First-principles data

| formula | space group | experiment | functional | remark | result |
|---|---|---|---|---|---|
| tetragonal Fe2UO6 | P42/mnm, No. 136 | - | r2SCAN+U | - | calculated smallest direct gap 2.17 eV |
| orthorhombic Sr2HfO4 | Cmce, No. 64 | - | HSE06 | - | calculated smallest direct gap 5.56 eV |
| orthorhombic Sr3MgPbSn | Pmc21, No. 26 | - | HSE06 | - | calculated smallest direct gap 0.21 eV; calculated density 4.93 g/cm3 |
| Cs2La3Bi3F20 | Fmm2 | - | HSE06 | - | calculated smallest direct gap 6.54 eV; calculated E_gap with SO coupling 5.39 eV; calculated density 6.01 g/cm3; energy relative to competing phases 2 meV/atom |
| monoclinic CsFeSeS | C2/m, No. 12 | - | HSE06 | - | calculated smallest direct gap 2.35 eV |
| CsCuTe | P63/mmc | - | HSE06 | - | calculated smallest direct gap 1.53 eV; calculated density 5.24 g/cm3 |
| hexagonal PbThF6 | P-6, No. 174 | - | HSE06 | - | calculated smallest direct gap 7.19 eV |
| orthorhombic Ba3Ho2O6 | Cmcm, No. 63 | - | HSE06 | 4f levels left out | calculated smallest direct gap 4.19 eV |
| Zn3PCl3 | Pm | - | HSE06 | - | calculated smallest direct gap 2.75 eV |
| orthorhombic Sr3PbH2 | Cmcm, No. 63 | - | r2SCANh | - | calculated smallest direct gap 0.74 eV; calculated density 4.75 g/cm3; energy relative to competing phases -2 meV/atom |
| trigonal (SeCl3)(SO3Cl) | P-3, No. 147 | - | r2SCAN | - | calculated smallest direct gap 2.31 eV |
| LiCuS | R3 | - | HSE06 | - | calculated smallest direct gap 2.92 eV; calculated density 3.70 g/cm3; energy relative to competing phases 21 meV/atom |
| CuGaSi2P4 | I-42m | - | HSE06+D3 | - | calculated smallest direct gap 1.26 eV; calculated density 3.65 g/cm3 |
| tetragonal RbCaAs | P4/nmm, No. 129 | - | HSEsol | - | calculated smallest direct gap 2.27 eV; calculated density 3.25 g/cm3; energy relative to competing phases -85 meV/atom |
| orthorhombic CsNaPdAs2 | Cmcm, No. 63 | - | HSEsol | - | calculated smallest direct gap 1.48 eV; calculated density 5.15 g/cm3; energy relative to competing phases -9 meV/atom |
| orthorhombic CsSrCl3 | Pnma, No. 62 | - | HSE06 | - | calculated smallest direct gap 6.82 eV |
| β-tridymite-type BeF2 | - | - | HSE06 | - | calculated smallest direct gap 9.92 eV |
| hexagonal MoO3 | P63, No. 173 | MoO3 (molybdite, Pnma): density = 4.71 g/cm³ (299 K, X-ray density); MoO3 (orthorhombic alpha-MoO3, Pnma): smallest direct gap = 3.2 eV (nanostructure, diffuse reflectance spectroscopy) | HSE06 | - | calculated smallest direct gap 4.07 eV; calculated density 4.86 g/cm3 |
| tetragonal BaHgF4 | I4/mcm, No. 140 | - | HSE06 | - | calculated smallest direct gap 4.31 eV |
| orthorhombic NaBaAs | Pnma, No. 62 | - | r2SCAN+rVV10 | - | calculated smallest direct gap 1.42 eV |
| monoclinic Ra2P2S6 | P21/c, No. 14 | - | HSE06 | - | calculated smallest direct gap 4.34 eV |
| orthorhombic Li7AsTe2 | Cmcm, No. 63 | - | HSE06 | - | calculated smallest direct gap 2.38 eV |
| Zn3MnS4 | Pmc21 | - | r2SCAN | - | calculated smallest direct gap 2.75 eV |
| rock salt MnO | - | - | r2SCAN+U | - | calculated smallest direct gap 2.70 eV |
| monoclinic Sr2CaMoO6 | P21/c, No. 14 | optical gap = 2.7 eV (at room temperature, from the onset of optical absorption) | HSE06 | - | calculated smallest direct gap 3.83 eV |
| tetragonal Cs3AuC4 | I4/mmm, No. 139 | - | HSE06 | - | calculated smallest direct gap 3.23 eV; calculated density 3.78 g/cm3; energy relative to competing phases 367 meV/atom |
| trigonal Li4CrSe2Br3 | P-3m1, No. 164 | - | r2SCAN+rVV10 | - | calculated smallest direct gap 1.56 eV |
| monoclinic As8S9Cl2 | Cm, No. 8 | - | r2SCAN+D4 | - | calculated smallest direct gap 2.08 eV |
| rhombohedral Ba3Cr2O8 | R-3m, No. 166 | - | HSE06 | - | calculated smallest direct gap 1.98 eV |
| KBaPO4 | Pnma | - | r2SCAN | - | calculated smallest direct gap 5.91 eV |
| rhombohedral Lu2Te3 | R-3m, No. 166 | Lu2Te3 (Fddd): density = 7.8 g/cm³ | HSE06+D3 | - | calculated smallest direct gap 2.18 eV; calculated density 7.86 g/cm3; energy relative to competing phases 63 meV/atom |
| orthorhombic PbSbF5 | Amm2, No. 38 | - | PBE0 | - | calculated smallest direct gap 6.70 eV; calculated density 6.04 g/cm3; energy relative to competing phases 20 meV/atom |